CrB-type TaB by PET-MAD-S 1.6 (machine-learned potential) => volume 11 Å³ per atom; vs experiment: volume = 11.21 Å³/atom (diffraction)
W3Mo2 (I4/mmm) by PBEsol => ρλ figure of merit for c-axis transport 7.538 10⁻¹⁶ Ω m²